Calculated properties

Formula; Space group; System; Theory; Remark; Result; lab value
MnN; I4/mmm; -; DFT (PBEsol); -; "length of lattice vector a 2.904 Å; c-axis lattice parameter 4.043 Å; mass density 6.718 g/cm³; mean nearest-neighbour (NN) spacing 2.021 Å; smallest first-neighbour distance of nitrogen 2.021 Å; maximum first-shell bond length around nitrogen 2.053 Å"; a = 2.994, c = 4.175 Å (synchrotron powder X-ray diffraction)
CrIr2; C2/m; -; r2SCAN meta-GGA; -; "length of lattice vector a 9.698 Å; unit-cell parameter b 2.686 Å; c-axis lattice parameter 6.302 Å; mass density 18.20 g/cm³; mean nearest-neighbour (NN) spacing 2.577 Å; conventional unit cell angle β 103.9 degrees"; -
TiNbZn4; F-43m; -; r2SCAN meta-GGA; -; "length of lattice vector a 7.073 Å; mass density 7.553 g/cm³; mean nearest-neighbour (NN) spacing 2.644 Å"; -
CrCu7; Fm-3m; -; r2SCAN meta-GGA; -; "length of lattice vector a 7.260 Å; mass density 8.624 g/cm³; mean nearest-neighbour (NN) spacing 2.567 Å"; -
Ta5Mn4Co; P4/mmm; -; DFT (PBEsol); -; "length of lattice vector a 3.027 Å; c-axis lattice parameter 15.15 Å; mass density 14.15 g/cm³; mean nearest-neighbour (NN) spacing 2.616 Å"; -
Ta2Co2Al; P4/mbm; -; r2SCAN meta-GGA; -; "length of lattice vector a 6.822 Å; c-axis lattice parameter 3.059 Å; mass density 11.82 g/cm³; mean nearest-neighbour (NN) spacing 2.504 Å; smallest first-neighbour distance of cobalt 2.460 Å; maximum first-shell bond length around cobalt 2.681 Å"; -
Ag2Tl; Cmcm; -; r2SCAN meta-GGA; doubtful: two programs disagree under PBEsol; length of lattice vector a 9.641 Å; -
C20H17N3O3; P1; -; rVV10; -; "length of lattice vector a 5.458 Å; unit-cell parameter b 8.869 Å; c-axis lattice parameter 9.294 Å; mass density 1.408 g/cm³; mean nearest-neighbour (NN) spacing 1.147 Å; smallest first-neighbour distance of carbon 1.087 Å"; a = 5.707, b = 8.886, c = 9.503 Å (single crystal, 293 K, single-crystal X-ray diffraction, on the paper's own axes)
YScTl2Te4; P2/m; -; HSE06 hybrid DFT; -; "length of lattice vector a 7.536 Å; unit-cell parameter b 4.352 Å; c-axis lattice parameter 8.517 Å; mass density 6.551 g/cm³; mean nearest-neighbour (NN) spacing 3.108 Å; conventional unit cell angle β 107.2 degrees"; -
YScN2; C2; (010) biaxial strain, ε = +2%; r2SCAN meta-GGA; -; "length of lattice vector a 5.894 Å; unit-cell parameter b 9.911 Å; c-axis lattice parameter 5.890 Å; mass density 4.976 g/cm³; mean nearest-neighbour (NN) spacing 2.309 Å; smallest first-neighbour distance of yttrium 2.367 Å"; -
GeSi12C; R3m; +1.5% biaxial strain in the (0001) plane; r2SCAN meta-GGA; -; "length of lattice vector a 3.821 Å; c-axis lattice parameter 64.36 Å; mass density 2.582 g/cm³; mean nearest-neighbour (NN) spacing 2.279 Å; smallest first-neighbour distance of silicon 1.909 Å; maximum first-shell bond length around silicon 2.399 Å"; -
PdCo2Sn4; C2/m; (100) biaxial strain, ε = -0.8%; r2SCAN meta-GGA; -; "length of lattice vector a 12.64 Å; unit-cell parameter b 4.082 Å; c-axis lattice parameter 5.120 Å; mass density 9.030 g/cm³; mean nearest-neighbour (NN) spacing 2.606 Å; smallest first-neighbour distance of tin 2.583 Å"; -
Sc5HfN6; C2/m; under uniaxial strain of -1% in the [100] direction; r2SCAN meta-GGA; -; "length of lattice vector a 5.466 Å; unit-cell parameter b 9.576 Å; c-axis lattice parameter 5.522 Å; mass density 5.932 g/cm³; mean nearest-neighbour (NN) spacing 2.226 Å; smallest first-neighbour distance of hafnium 2.208 Å"; -
HfMoZr4N6; Pm; -; r2SCAN meta-GGA; -; "length of lattice vector a 5.554 Å; unit-cell parameter b 3.216 Å; c-axis lattice parameter 7.830 Å; mass density 8.588 g/cm³; mean nearest-neighbour (NN) spacing 2.234 Å; conventional unit cell angle β 90.04 degrees"; -
TiHf2NbO8; Cm; +2.4% uniaxial strain along [001]; r2SCAN meta-GGA; -; "length of lattice vector a 10.77 Å; unit-cell parameter b 3.922 Å; c-axis lattice parameter 8.066 Å; mass density 6.564 g/cm³; mean nearest-neighbour (NN) spacing 2.011 Å; smallest first-neighbour distance of niobium 1.994 Å"; -
SrO2; Pnma; -; DFT (PBEsol); -; "length of lattice vector a 8.144 Å; unit-cell parameter b 4.854 Å; c-axis lattice parameter 5.152 Å; mass density 3.901 g/cm³; mean nearest-neighbour (NN) spacing 1.815 Å; smallest first-neighbour distance of strontium 2.477 Å"; SrO2 (tetragonal, I4/mmm): density = 4.78 g/cm³ (298 K)
In3NP2; P3m1; (0001) biaxial strain, ε = -0.8%; r2SCAN meta-GGA; -; "length of lattice vector a 3.933 Å; c-axis lattice parameter 9.822 Å; mass density 5.306 g/cm³; mean nearest-neighbour (NN) spacing 2.355 Å; smallest first-neighbour distance of indium 2.172 Å; maximum first-shell bond length around indium 2.545 Å"; -
Ta8V; I4/mmm; -; DFT (PBEsol); -; "length of lattice vector a 9.761 Å; c-axis lattice parameter 3.251 Å; mass density 16.07 g/cm³; mean nearest-neighbour (NN) spacing 2.783 Å"; -
Ti3Ru; Fm-3m; -; r2SCAN meta-GGA; -; "length of lattice vector a 6.318 Å; mass density 6.443 g/cm³; mean nearest-neighbour (NN) spacing 2.736 Å; smallest first-neighbour distance of titanium 2.736 Å; maximum first-shell bond length around titanium 2.736 Å"; -
MnTe; P63/mmc; (0001) biaxial strain, ε = -2%; DFT (PBEsol); -; "length of lattice vector a 3.910 Å; mass density 7.220 g/cm³; mean nearest-neighbour (NN) spacing 2.759 Å; smallest first-neighbour distance of tellurium 2.759 Å; maximum first-shell bond length around tellurium 2.759 Å"; "unstrained MnTe (hexagonal, P63/mmc): density = 6.2 g/cm³; unstrained MnTe (α, NiAs type, P63/mmc): a = 4.143 Å (293 K)"
C9H6FeO8; P-1; at 1 GPa; r2SCAN+D3(BJ); -; "length of lattice vector a 6.119 Å; unit-cell parameter b 8.659 Å; c-axis lattice parameter 10.21 Å; mass density 1.940 g/cm³; mean nearest-neighbour (NN) spacing 1.174 Å; smallest first-neighbour distance of carbon 1.083 Å"; -
FeCuGa2; P4/mmm; under uniaxial strain of +2.4% in the [001] direction; DFT (PBEsol); -; "length of lattice vector a 3.900 Å; c-axis lattice parameter 3.287 Å; mass density 8.594 g/cm³; mean nearest-neighbour (NN) spacing 2.551 Å; smallest first-neighbour distance of iron 2.551 Å; maximum first-shell bond length around iron 2.758 Å"; -
MnCu2TeO6; R3; -0.75% biaxial strain in the (0001) plane; DFT (PBEsol); -; "length of lattice vector a 5.148 Å; c-axis lattice parameter 13.43 Å; mass density 6.556 g/cm³; mean nearest-neighbour (NN) spacing 1.934 Å; maximum first-shell bond length around manganese 1.956 Å; perpendicular strain ε⊥ along the (0001) normal -0.054 %"; -
MgLa2FeO6; C2/m; under an applied pressure of 2 GPa; r2SCAN meta-GGA; -; "length of lattice vector a 9.382 Å; unit-cell parameter b 5.410 Å; c-axis lattice parameter 5.487 Å; mass density 6.638 g/cm³; mean nearest-neighbour (NN) spacing 1.997 Å; change in cell volume -1.108 %"; -
PtSiGe; P4/nmm; -; r2SCAN meta-GGA; -; "length of lattice vector a 4.110 Å; c-axis lattice parameter 6.044 Å; mass density 9.620 g/cm³; mean nearest-neighbour (NN) spacing 2.524 Å"; -
TiSiC2; R3m; R3m chemical order, 50% hetero-pairs; r2SCAN meta-GGA; -; "length of lattice vector a 3.184 Å; c-axis lattice parameter 32.06 Å; mass density 3.540 g/cm³; mean nearest-neighbour (NN) spacing 1.930 Å"; -
Ca6VSO7; F-43m; -; r2SCAN meta-GGA; -; "length of lattice vector a 9.696 Å; mass density 3.174 g/cm³; mean nearest-neighbour (NN) spacing 2.188 Å"; -
As2S3; P-1; under uniaxial strain of +1.5% in the [010] direction; HSE06+D3; -; "length of lattice vector a 5.763 Å; unit-cell parameter b 8.985 Å; c-axis lattice parameter 10.65 Å; mass density 3.153 g/cm³; mean nearest-neighbour (NN) spacing 2.251 Å; smallest first-neighbour distance of sulfur 2.244 Å"; "As2S3 (P-1): a = 5.758, b = 8.717, c = 10.268 Å (single crystal, single-crystal X-ray diffraction, on the paper's own axes); unstrained As2S3 (phase not stated): density = 3.5 g/cm³"
FeCo4Ga3; R-3m; -1% biaxial strain in the (0001) plane; DFT (PBEsol); -; "length of lattice vector a 3.953 Å; c-axis lattice parameter 19.81 Å; mass density 9.306 g/cm³; mean nearest-neighbour (NN) spacing 2.421 Å; smallest first-neighbour distance of iron 2.421 Å; maximum first-shell bond length around iron 2.468 Å"; -
Ga6AsP5; C222; +1.6% uniaxial strain along [010]; r2SCAN meta-GGA; -; "length of lattice vector a 5.459 Å; unit-cell parameter b 16.71 Å; c-axis lattice parameter 5.460 Å; mass density 4.322 g/cm³; mean nearest-neighbour (NN) spacing 2.373 Å; smallest first-neighbour distance of gallium 2.366 Å"; -
AlB2-type CrB2; -; (0001) biaxial strain, ε = -1.5%; DFT (PBEsol); -; "length of lattice vector a 2.912 Å; c-axis lattice parameter 2.990 Å; mass density 5.568 g/cm³; mean nearest-neighbour (NN) spacing 1.871 Å; smallest first-neighbour distance of boron 1.681 Å; maximum first-shell bond length around boron 1.681 Å"; "unstrained CrB2 (P6/mmm): density = 5.2 g/cm³ (theoretical density); unstrained CrB2 (hexagonal, P6/mmm): a = 2.973 Å"
TaTcIrAl; F-43m; -; r2SCAN meta-GGA; -; "length of lattice vector a 6.201 Å; mass density 13.88 g/cm³; mean nearest-neighbour (NN) spacing 2.685 Å"; -